{"compound": "GeSi3C3", "space_group": "R3m", "system": "at 2.5 GPa", "method": "DFT (r2SCAN)", "cell volume per atom [A^3/atom]": 12}
{"compound": "Pb2ZnOsO6", "space_group": "I4/m", "method": "hybrid DFT (HSE06)", "theoretical E_g [eV]": 0.0}
{"compound": "CoNiInSb", "space_group": "Pmma, orthorhombic", "system": "under biaxial strain of -3% in the (100) plane", "method": "DFT (LDA)", "near-Fermi-level density of states (DOS, window half-width ≈ 0.2 eV) [states/eV per atom]": 0.620, "maximum site-projected spin moment [μB]": 0.000, "strain energy [meV/atom]": 12.61, "⟨σ_∥⟩ (tension positive) [GPa]": -4.859}
{"compound": "Li₂PbSnS₂Se₂", "space_group": "P2, monoclinic", "system": "under biaxial strain of +0.75% in the (001) plane", "method": "DFT (r2SCAN)", "strain energy [meV/atom]": 0.374, "⟨σ_∥⟩ (tension positive) [GPa]": 0.341}
{"compound": "MnSTe", "space_group": "F-43m", "method": "LAK", "remark": "doubtful: the gap is so narrow that the bands may be crossed or inverted", "theoretical lowest direct band-gap energy E_dir [eV]": 0.040}
{"compound": "MgTiNi4", "space_group": "F-43m", "method": "EAM (force field)", "remark": "without LO-TO splitting", "ω_max(Γ) [cm^-1]": 348}
{"compound": "K₃MoO₄", "space_group": "I4̄3m, cubic", "method": "DFT (r2SCAN)", "total magnetic moment per atom [μ_B/atom]": 0.1}
{"compound": "Co2IrNi3Ga2", "space_group": "P-4m2", "system": "+0.75% biaxial strain in the (001) plane", "method": "CHGNet 0.3.0 (machine-learned potential)", "remark": "doubtful: it relaxed to a cell whose proportions differ from the given one's by over 8%", "strain energy [meV/atom]": 0.365, "⟨σ_∥⟩ (tension positive) [GPa]": 0.723}
{"compound": "bismuth-IV", "system": "-3% strain along the [010] axis, no transverse cell relaxation", "method": "HSEsol", "near-Fermi-level density of states (DOS, window half-width ≈ 0.2 eV) [states/eV per atom]": 0.475, "σ_uniaxial (tensile > 0) [GPa]": -2.812}
{"compound": "LuNiZn₄", "space_group": "F4̄3m, cubic", "method": "DFT (PBEsol)", "lowest Γ-point phonon frequency excluding acoustic modes (imaginary reported as negative) [cm^-1]": 51.40}
{"compound": "LaPdSb₂", "space_group": "P4/nmm, tetragonal", "method": "DFT (r2SCAN)", "formation enthalpy [eV atom⁻¹]": -1.0}
{"compound": "Ru₂CuAl₆", "space_group": "Immm, orthorhombic", "method": "hybrid DFT (HSE06)", "cell volume per atom [A^3/atom]": 16}
{"compound": "SnTeS₄", "space_group": "P1̄, triclinic", "system": "P1̄ ordering, 50% unlike pairs", "method": "r2SCAN+D3(BJ)", "relative energy E_rel (reference: C2/m ordering) [meV/atom]": -7.521}
{"compound": "BaSr₃Zr₄O₁₂", "space_group": "Amm2, orthorhombic", "method": "DFT (r2SCAN)", "effective mass of electrons [mₑ]": 0.64}
{"compound": "brookite titanium dioxide", "space_group": "Pbca, orthorhombic", "system": "under uniaxial strain of +1.5% in the [100] direction", "method": "vdW-DF-cx", "theoretical lowest direct band-gap energy E_dir [eV]": 2.209, "measured": "unstrained TiO2 (brookite, Pbca): band gap = 3.2 eV (approximate)"}
{"compound": "Hf2Si", "space_group": "I4/mcm", "method": "DFT (r2SCAN)", "near-Fermi-level density of states (DOS, window half-width ≈ 0.2 eV) [states/eV per atom]": 0.363}
{"compound": "Nb₂MoIrO₈", "space_group": "Imm2, orthorhombic", "method": "sX-LDA", "total magnetic moment per atom [μ_B/atom]": 0.1}
{"compound": "CoIr₂Pd₂", "space_group": "I4/mmm, tetragonal", "method": "optPBE-vdW", "total magnetic moment per atom [μ_B/atom]": 0.2}
{"compound": "HfTiGe", "space_group": "P4/nmm, tetragonal", "system": "under biaxial strain of +2% in the (110) plane", "method": "PET-OMAD-S (machine-learned potential)", "strain energy [meV/atom]": 11.85, "⟨σ_∥⟩ (tension positive) [GPa]": 5.316}
{"compound": "C₂F₆Se", "space_group": "P2₁/m, monoclinic", "system": "at p = 1.5 GPa", "method": "rev-vdW-DF2", "remark": "doubtful: two programs disagree under rev-vdW-DF2", "cell volume per atom [A^3/atom]": 13}
{"compound": "LiVOsSn", "space_group": "F-43m", "method": "DFT (PBEsol)", "crystal density [g/cm^3]": 10.45, "mean nearest-neighbour distance [Å]": 2.665, "a-axis length [Å]": 6.154, "mean V-site bond distance (CN = 8) [Å]": 2.665}
{"compound": "Ba₃Sc₂Bi₄", "space_group": "C2/m, monoclinic", "method": "evGW0@r2SCAN", "remark": "doubtful: the step to a band edge, which was taken from another method's bands, may not hold here", "theoretical lowest direct band-gap energy E_dir [eV]": 1.167}
{"compound": "Sr₂ScBiSn₂O₉", "space_group": "Cmmm, orthorhombic", "method": "MS2", "remark": "doubtful: it includes the strain energy of another functional's geometry", "formation enthalpy [eV atom⁻¹]": -2.4}
{"compound": "CaS₂C₂O₆Br₆", "space_group": "R3̄, rhombohedral", "method": "r2SCAN+D3(BJ)", "remark": "doubtful: it includes the strain energy of another functional's geometry", "formation enthalpy [eV atom⁻¹]": -1.0}
{"compound": "HfTa₃Cr₄", "space_group": "P4/mmm, tetragonal", "method": "TPSS", "near-Fermi-level density of states (DOS, window half-width ≈ 0.2 eV) [states/eV per atom]": 1.353}
{"compound": "W₃Se₄STe", "space_group": "Cm, monoclinic", "system": "at p = 4 GPa", "method": "rev-vdW-DF2", "theoretical E_g [eV]": 0.7}
{"compound": "Tl₃AsS₃", "space_group": "R3m, rhombohedral", "system": "under biaxial strain of +0.8% in the (0001) plane", "method": "DFT (LDA)", "cell volume per atom [A^3/atom]": 24, "measured": "unstrained Tl3AsS3 (R3m): volume = 26.41 Å³/atom (diffraction)"}
{"compound": "Ru₂Ni₃", "space_group": "Immm, orthorhombic", "method": "PBEsol+DMFT", "largest long-lived d-shell local moment in the paramagnetic state [μB]": 0.211, "maximum instantaneous local moment of a d shell [μB]": 1.576, "quasiparticle mass renormalization": 1.442}
{"compound": "Sc₂GeO₅", "space_group": "C2/c, monoclinic", "system": "under uniaxial strain of +2% in the [010] direction", "method": "SG4", "theoretical lowest direct band-gap energy E_dir [eV]": 4.210}
{"compound": "LiAgAlInS₄", "space_group": "I4̄, tetragonal", "system": "+0.75% [001]/[100] shear strain", "method": "SCAN", "theoretical lowest direct band-gap energy E_dir [eV]": 2.390}
{"compound": "V2Ir", "space_group": "I4/mmm", "method": "DFT (LDA)", "near-Fermi-level density of states (DOS, window half-width ≈ 0.2 eV) [states/eV per atom]": 1.148, "mean Fermi speed [10⁵ m/s]": 3.420, "shear modulus (VRH average) [GPa]": 97.80, "E_VRH [GPa]": 263.1, "C11 [GPa]": 395.6, "C12 [GPa]": 250.4}
{"compound": "bcc silver", "system": "under uniaxial strain of +1.2% in the [001] direction", "method": "r2SCAN+D3(BJ)", "cell volume per atom [A^3/atom]": 17, "measured": "unstrained Ag (Fm-3m): volume = 17.05 Å³/atom (293 K, diffraction)"}